Calculated properties

compound  space group  system  functional  remark  calculated band gap [eV]  expt.
MgInF$_{3}$  #221  -  HSE06 hybrid DFT  -  3.7  -
ordered Sr$_{2}$Hg$_{0.5}$Cd$_{0.5}$Pb  #123  -  r2SCAN meta-GGA  -  0.0  -
Cs$_{2}$ThO$_{3}$  #193  -  HSE06 hybrid DFT  -  3.7  -
Er2Au  Pnma  -  r2SCAN meta-GGA  4f levels left out  0.0  -
LuF$_{3}$  #63  -  r²SCANh  -  9.8  -
Ca$_{2}$FeRhO$_{6}$  #14  -  r²SCAN+U  -  0.0  -
chalcopyrite CuInSe$_{2}$  -  -  HSE06 hybrid DFT  -  0.8  band gap 1.04 eV (chalcopyrite, single crystal, 300 K, spectroscopic ellipsometry)
BaZnGa  #51  -  r2SCAN meta-GGA  -  0.0  -
Gd2IrAu3Ga4  P4mm  -  r2SCAN meta-GGA  -  0.0  -
Cs2SrMgBi2  P21/m  -  HSE06 hybrid DFT  -  1.1  -
HfW$_{2}$O$_{8}$  #12  -  HSE06 hybrid DFT  -  4.8  -
YCuSe2  P3m1  -  HSE06 hybrid DFT  -  2.0  -
ordered Si$_{4}$Sb$_{0.5}$As$_{0.5}$  #160  -  HSE06 hybrid DFT  -  0.9  -
RaTiS$_{3}$  #36  -  HSE06 hybrid DFT  -  0.8  -
Li$_{2}$CaZrO$_{4}$  #119  -  HSE06 hybrid DFT  -  5.1  -
Cs$_{2}$CoSe$_{2}$  #72  -  HSE06 hybrid DFT  -  3.2  -
KNa$_{2}$VO$_{4}$  #121  -  r2SCAN meta-GGA  -  4.3  -
RbZnAs  #187  -  HSE06 hybrid DFT  -  1.0  -
Ne$_{2}$MoS$_{2}$  #164  -  r²SCAN+rVV10  -  1.1  -
NaGdW2O8  I-4  -  r2SCAN meta-GGA  -  4.3  -
CaMgTe2  I-42d  -  HSE06 hybrid DFT  -  3.6  -
LiYSiSe4  Pnma  -  r²SCAN+rVV10  -  1.9  -
NaLaS2  R-3m  -  HSE06 hybrid DFT  -  3.3  -
Ba2YTaO6  I4/m  -  r2SCAN meta-GGA  -  4.1  Ba2YTaO6 (Fm-3m): band gap 4.6 eV (powder, diffuse reflectance)
cubic CsSnBr3  Pm-3m  -  HSEsol  -  0.6  -
BaCuSeF  #129  -  r²SCANh  -  2.4  band gap 3.0 eV (optical measurement)
K$_{2}$Hg$_{3}$Se$_{4}$  #62  spin-restricted  r²SCAN+rVV10  -  1.6  -
SrZn2As2  I4/mmm  -  HSEsol  -  0.6  -
PbLuAuSe$_{3}$  #63  -  HSE06 hybrid DFT  -  1.3  -
K2FeF5  C2/m  -  DFT (PBE)  -  1.7  -
KZrTe$_{2}$  #160  -  r²SCAN+rVV10  -  0.1  -
Mn$_{6}$As$_{2}$Se$_{3}$  #160  -  HSE06 hybrid DFT  -  1.0  -